Computed values

When CaF2-type CoSi$_2$ is calculated with LDA, the average volume per atom is 12.2 Å^3/atom. When it is measured, the volume is 12.87 Å³/atom (diffraction).